Simulation summary

Crystal & Space group & Case & Method & Volume per atom [Å3/atom] & measured \\
\hline
Al1 Nb1 Ru2 & Fm$\bar{3}$m, #225 & - & DFT (PBEsol) & 14.4 & volume 14.43 Å³/atom (diffraction) \\
Al4 As2 N1 P1 & I$\bar{4}$, #82 & - & DFT (PBEsol) & 18.3 & - \\
ordered In$_{0.2}$Al$_{0.8}$Sb$_{0.2}$As$_{0.8}$ & R3m, #160 & ε$_{biax}$ = +0.5% in the (11$\bar{2}$0) plane & PET-OMAD-S (machine-learned potential) & 25.3 & - \\
CdZn2S2Se & Imm2 & - & SCAN+rVV10 & 22.0 & - \\